Calculated properties

## lanthanum magnesium gold phosphide LaMgAuP₂ (P3m1, trigonal)
DFT-HSE06 results
computed least direct gap: 1.52 eV

## monoclinic gallium monotelluride
DFT-PBE results
energy of formation: -0.37 eV/atom
expt.: formation enthalpy = -78 kJ/mol (298 K, calorimetry)

## ZnZr(BO3)2 (R-3)
DFT-r2SCAN results
energy of formation: -2.73 eV/atom

## KTaF₆ (potassium hexafluorotantalate(V)) (P312, trigonal)
r2SCAN0 results
energy of formation: -3.58 eV/atom

## F₅Fe₂HgO (I4̄m2, tetragonal)
r2SCAN+U results
largest atomic moment: 3.99 μB
magnetisation: 0.00 T
lead of parallel spins over the best other order: -115.5 meV per magnetic atom

## SrOs2Al2B (P4/mmm)
DFT-r2SCAN results
energy of formation: -0.42 eV/atom

## RbSrF₃ (rubidium strontium fluoride) (Pnma, orthorhombic)
DFT-r2SCAN results
net moment: 0.00 μB/atom

## zirconium titanium arsenide Zr₂Ti₂As₃ (I2₁3, cubic)
DFT-r2SCAN results
energy of formation: -1.02 eV/atom

## sodium beryllium hydride NaBeH₃ (Pna2₁, orthorhombic)
DFT-r2SCAN results
density: 1.15 g/cm³
energy above competing phases: -19 meV/atom
cohesive energy: 2.64 eV/atom

## mercury gold sulfide Hg₃Au₂S₄ (I222, orthorhombic), spin polarisation off
r2SCAN+rVV10 results
density: 8.46 g/cm³
cohesive energy: 2.61 eV/atom

## ScFeH7 (R3m)
DFT-r2SCAN results
volume: 7.0 Å³/atom

## thallium gallium fluoride TlGa₂F₉ (P321, trigonal)
r2SCAN+rVV10 results
energy of formation: -2.62 eV/atom

## Mg4Mn2HfO8 (I4/mmm)
r2SCAN+U results
largest atomic moment: 4.20 μB
magnetisation: 0.00 T
lead of parallel spins over the best other order: -62 meV per magnetic atom

## CaNiSi (Imm2)
DFT-r2SCAN results
net moment: 0.00 μB/atom

## scandium cobalt hydride ScCoH₆ (R3̄m, rhombohedral)
DFT-PBEsol results
computed band gap: 0.56 eV

## manganese nickel beryllium antimonide Mn₅Ni₄Be₂Sb (P4/mmm, tetragonal)
r2SCAN+rVV10 results
volume: 12.4 Å³/atom

## rubidium sodium nickel chloride Rb₂NaNiCl₆ (Fm3̄m, cubic)
r2SCAN+rVV10 results
largest atomic moment: 1.02 μB
magnetisation: 0.05 T
size of the spin polarisation at Fermi level: 100 %
lead of parallel spins over the best other order: 13.3 meV per magnetic atom

## B₂O₃ (diboron trioxide) (Cc, monoclinic)
TASK results
computed excess of the least direct gap over the band gap in TASK: 0.09 eV

## Eu3O4Br (Cmcm)
r2SCAN+rVV10 results
energy of formation: -3.02 eV/atom
expt.: formation enthalpy = -2500 kJ/mol (give or take 0.028, at 298 K, from vapour pressures by Knudsen effusion)

## cesium lead copper chloride Cs₂PbCuCl₆ (I4/mmm, tetragonal)
r2SCAN+rVV10 results
shear modulus: 12 GPa
Young's modulus: 31 GPa

## Li2SiTeO6 (C2)
DFT-r2SCAN results
volume: 10.1 Å³/atom

## LiLuSe2 (P4/mmm)
DFT-HSE06 results
computed least direct gap: 1.02 eV
density: 6.43 g/cm³

## Ti-Nb-Ga compound TiNbGa (P6₃/mmc, hexagonal)
DFT-r2SCAN results
density: 7.17 g/cm³
energy above competing phases: -35 meV/atom
cohesive energy: 5.12 eV/atom
states at Fermi level: 0.40 per eV per atom

## RbCr(CO3)2 (R-3)
DFT-r2SCAN results
energy of formation: -1.86 eV/atom

## lutetium chromium boride LuCrB₄ (Cmmm, orthorhombic), spin polarisation off
DFT-PBE results
density: 7.98 g/cm³
cohesive energy: 6.23 eV/atom
states at Fermi level: 0.09 per eV per atom

## CsKCr3S4 (P1)
r2SCAN+rVV10 results
density: 3.37 g/cm³
energy above competing phases: 51 meV/atom
cohesive energy: 3.88 eV/atom

## bismuth ruthenium osmium oxide Bi₂RuOsO₈ (P1̄, triclinic)
DFT-r2SCAN results
net moment: 0.00 μB/atom

## cubic K2SiF6 (Fm-3m)
r2SCAN+rVV10 results
net moment: 0.00 μB/atom

## GeCH₃F₃ (R3m, rhombohedral)
rev-vdW-DF2 results
net moment: 0.00 μB/atom

## In3Cr4F12 (R-3m)
r2SCAN+U results
net moment: 0.79 μB/atom

## barium zinc chloride BaZnCl₄ (I4₁/a, tetragonal)
r2SCAN+rVV10 results
bulk modulus: 35 GPa

## Ag3SO4 (Fm-3m)
r2SCAN+D4 results
rise of pressure for each kelvin at fixed volume and 300 K by r2SCAN: 4.16 MPa/K